Computed values

At the rev-vdW-DF2 level, YIn4 [P21/m] shows a volume of 25 A^3/atom.
According to SOGGA, BaCuGa2 [Cmcm] has a volume of 22 A^3/atom.
According to DFT-PBEsol, Zr4Fe7Ge6 [Im-3m] (+4.5% biaxial strain in the (001) plane) (remark: doubtful) has a volume of 15 A^3/atom.
At the SevenNet-l3i5 (machine-learned potential) level, ordered Ta0.5Nb0.5Sn2 [I422] (biaxially strained by +3% in the (110) plane) shows a volume of 23 A^3/atom.
Measurements on C6H4ClNO2 (P1) at ambient pressure find a volume of 11.08 Å³/atom (90 K, diffraction). At the PET-OMat-S+D3(BJ) (machine-learned potential) level, C6H4ClNO2 [P1] (P = 2 GPa) shows a volume of 10 A^3/atom.
At the DFT-HSE06 level, SrHOCl [P63mc] (biaxially strained by +1.5% in the (11-20) plane) shows a volume of 19 A^3/atom.
At the DFT-PBEsol level, HfTi3N2 [P4mm] shows a volume of 13 A^3/atom.
At the DFT-r2SCAN level, Zn3InAlSe6 [R3] (biaxially strained by -1.5% in the (0001) plane) shows a volume of 24 A^3/atom.
At the DFT-HSE06 level, NaLaZr2O6 [R3] (uniaxial [1-100] strain of -2.25%) shows a volume of 13 A^3/atom.
At the DFT-HSE06 level, La3CuSnS7 [P63] shows a volume of 23 A^3/atom.
At the DFT-PBEsol level, ordered CaGe2Se1.5S1.5 [P2/m] shows a volume of 22 A^3/atom.
At the SevenNet-l3i5 (machine-learned potential) level, half-Heusler TiNiGe [F-43m] (uniaxial [111] strain of +0.8%) shows a volume of 15 A^3/atom.
According to DFT-r2SCAN, ordered ZnSe0.5Te0.5 [P3m1] has a volume of 26 A^3/atom.
According to DFT-HSE06, V3PdN [Pm-3m] has a volume of 12 A^3/atom.
At the DFT-r2SCAN level, Cd4MgS4Te [Imm2] shows a volume of 27 A^3/atom.
At the DFT-PBEsol level, Ag9Al5Ga [R3] shows a volume of 18 A^3/atom.
According to r²SCAN+D3(BJ), Pt5S3Se6Te [P3m1] has a volume of 20 A^3/atom.
At the PET-OMat-S (machine-learned potential) level, Cu6Si [P4/mmm] shows a volume of 13 A^3/atom.
At the DFT-r2SCAN level, K2BaIrO5 [Immm] (biaxially strained by -0.5% in the (001) plane) shows a volume of 16 A^3/atom.
At the PET-OMat-S (machine-learned potential) level, Cu4LiAl [C2/m] (+2% uniaxial strain along [001]) shows a volume of 12 A^3/atom.
At the r²SCAN+D3(BJ) level, CF3I [Cmce] (P = 1 GPa) shows a volume of 18 A^3/atom.
In the lab, unstrained Ta2SnO6 (Cc) shows a volume of 12.85 Å³/atom (diffraction). According to r²SCAN+D3(BJ)-ATM, thoreaulite (Ta2SnO6) (uniaxial [010] strain of +1%) has a volume of 13 A^3/atom.
At the DFT-r2SCAN level, Sr4CaZn [P4/mmm] (biaxially strained by -2.4% in the (001) plane) shows a volume of 43 A^3/atom.
According to PET-MAD-S 1.6 (machine-learned potential), InAt [Fm-3m] has a volume of 43 A^3/atom.
According to HISS+SOC, SiSeS [P4/mbm] has a volume of 19 A^3/atom.
At the DFT-PBEsol level, Ni3AgCu2Al2 [Pmmm] shows a volume of 12 A^3/atom.
According to DFT-PBEsol, Ni2Ag3 [I4/mmm] has a volume of 14 A^3/atom.
As measured, BaZnO2 (P3121) has a volume of 16.84 Å³/atom (diffraction). According to SevenNet-l3i5 (machine-learned potential), barium zincate (BaZnO2) [P4/nmm] has a volume of 16 A^3/atom.
According to DFT (LDA), Li8Pb [I4/mmm] has a volume of 19 A^3/atom.
According to DFT-r2SCAN, Ta2Zn [Fmmm] (-1% uniaxial strain along [010]) has a volume of 17 A^3/atom.
At the DFT-r2SCAN level, Cs3In3As2 [R-3m] shows a volume of 35 A^3/atom.
According to HSEsol, Zr2RuGe2 [P4/mbm] (-1% uniaxial strain along [110]) has a volume of 17 A^3/atom.